Calculated properties

With GGA-PBEsol, we obtain for Hf2PdCu in P4/mmm a volume of 17.0 Å^3/atom.
With PET-MAD-S 1.6 (machine-learned potential), we obtain for Ga2Te3 in I41md, #109 (+1.5% biaxial strain in the (001) plane) a volume of 36.2 Å^3/atom.
Calculations on HgTeS2 in C2/m, #12 with MACE-MPA-0+D3(BJ) (machine-learned potential) (remark: doubtful: it relaxed to a cell whose proportions differ from the given one's by over 8%) yield a volume of 24.8 Å^3/atom.
Calculations on Mn2FeNi in Pmm2, #25 with GGA-PBEsol yield a volume of 10.1 Å^3/atom.
With rVV10, we obtain for Ga2BiSbSe4Te2 in Cm, #8 a volume of 28.4 Å^3/atom.
With rMS-RPBEl, we obtain for Pt2RhZn in Pmm2, #25 a volume of 14.4 Å^3/atom.
Calculations on chalcostibite CuSbS2 in Pnma, #62 with optB88-vdW yield a volume of 21.6 Å^3/atom. Measurements on it find a volume of 20.69 Å³/atom (diffraction).
Calculations on CaNiRuSi2 in I-4m2, #119 with HSE06 hybrid DFT yield a volume of 15.8 Å^3/atom.
Calculations on AlGaSe3 in Cc, #9 with WC yield a volume of 27.5 Å^3/atom.
With r2SCAN+D3(BJ), we obtain for AlS in P63/mmc, #194 (at 3 GPa) a volume of 20.2 Å^3/atom.
With GGA-PBEsol, we obtain for HfTiAl6 in P4/mmm, #123 a volume of 16.0 Å^3/atom.
Calculations on ZrHfNiSi3 in Amm2, #38 with HSEsol yield a volume of 15.9 Å^3/atom.
Calculations on CaZrF6 in C2/m, #12 with PET-MAD-S 1.6 (machine-learned potential) yield a volume of 19.4 Å^3/atom.
With AM05, we obtain for CsRbLu2O4 in P-6m2 a volume of 16.8 Å^3/atom.
With DFT-LDA, we obtain for Li2BeSi in F-43m a volume of 11.1 Å^3/atom.
With PET-OMat-S (machine-learned potential), we obtain for YCo3B2 in P6/mmm, #191 (at 20 GPa) a volume of 10.0 Å^3/atom. In the lab, YCo3B2 (P6/mmm) at ambient pressure shows a volume of 11.18 Å³/atom (diffraction).